Computed values

- Sr2MgRhO6 (I4/m), (100) surface, 11.0 Å film: DFT-HSE06 (remark: not the ground state) magnetic moment 0.30 μB/atom
- RhAg₂F₈ (#12), (100) slab, 9.6 Å thick layer: DFT-PBEsol magnetic moment 0.15 μB/atom
- VMnFeAl (#216): DFT-PBEsol magnetic moment 0.24 μB/atom [experiment: saturation moment per atom 0.21 μB (quaternary Heusler with Fe/Mn disorder, 3 K, isothermal magnetization)]
- Y₃FeAg, slab cut parallel to the (010) plane, approximately 8 Å thick, indexed in the ordered unit cell, with Au on the outermost Ag sites: optPBE-vdW magnetic moment 0.02 μB/atom
- WMn₂Si (#225), (110) slab, 4.1 Å thick layer: DFT-r2SCAN magnetic moment 1.00 μB/atom
- Co₃NiMn₄ (#229): AM05 magnetic moment 2.13 μB/atom
- NiAgCu4 (P-3m1): DFT-PBEsol magnetic moment 0.04 μB/atom
- alpha-TeVO₄, (001) slab, 12.1 Å thick layer: DFT-PBEsol magnetic moment 0.17 μB/atom
- Pt₃Ni₂Au (#123): DFT-r2SCAN magnetic moment 0.46 μB/atom
- MgCuHfO₄ (#74): DFT-PBEsol magnetic moment 0.14 μB/atom
- IrCo₂NiGa₄ (#166): r2SCAN+rVV10 magnetic moment 0.27 μB/atom
- Sr₂Ag₂NiO₂Se₂ (#139), (100) slab, 7.9 Å thick layer: DFT-PBEsol magnetic moment 0.03 μB/atom
- Cu₄CoSi₂S₇ (#5): r2SCAN+rVV10 (remark: not the ground state) magnetic moment 0.21 μB/atom
- diiron boride (#140), (100) slab, 7.5 Å thick layer: DFT-HSE06 magnetic moment 1.69 μB/atom
- ThNpO2Se2 (Imma): TASK magnetic moment 0.50 μB/atom
- LaCoBC (#129), (001) slab, 7.7 Å thick layer: vdW-DF-cx magnetic moment 0.01 μB/atom